corundum-type Ti2O3 (R-3c)
functional: MACE-MPA-0 (a learned potential that was trained on PBE), at its own relaxed structure and not DFT's
volume per atom: 10.6 Å³/atom
observed: volume 10.53 Å³/atom (diffraction)

ferruccite (NaBF$_{4}$) (Cmcm, No. 63)
functional: PBE0
computed minimum direct energy gap: 11.26 eV

L12 LaPd$_{3}$ (Pm-3m, No. 221)
functional: r2SCAN0
a-axis lattice constant: 4.190 Å
observed: a = 4.225 Å (diffraction)

half-Heusler DyNiSb
functional: revPBE+D3
volume per atom: 20.2 Å³/atom
observed: volume 20.92 Å³/atom (diffraction)

wurtzite ZnS (P63mc)
functional: r2SCAN+rVV10
volume per atom: 19.4 Å³/atom
observed: volume 19.81 Å³/atom (diffraction)

corundum-type Mg$_{4}$Ta$_{2}$O$_{9}$ (P-3c1, No. 165)
functional: PBEsol
NAC-corrected ω$_{max}$ at Γ: 801 cm-1

Tl$_{2}$Cu$_{2}$SnS$_{4}$ (Ibam, No. 72)
functional: r2SCAN
heat of formation: -0.41 eV/atom

Ca$_{12}$Al$_{14}$O$_{33}$ (I-4, No. 82), on the r2SCAN structure
functional: r2SCANh
computed electronic band gap: 2.96 eV
observed: Ca12Al14O33 (C12A7, I-43d): band gap 7.0 eV

β-AgI
functional: r2SCAN0
computed minimum direct energy gap: 3.49 eV
observed: band gap 2.8 eV (wurtzite, 300 K)

L12 LiAl$_{3}$
functional: optB88-vdW
heat of formation: -0.14 eV/atom

Li$_{2}$SiO$_{3}$ (Cmc2$_{1}$, No. 36), on the r2SCAN structure
functional: diffusion Monte Carlo
crystal cohesive energy: 5.49 eV/atom

Sr$_{2}$(VO)$_{3}$(SeO$_{3}$)$_{5}$ (Pnma, No. 62)
functional: PBE0
heat of formation: -1.79 eV/atom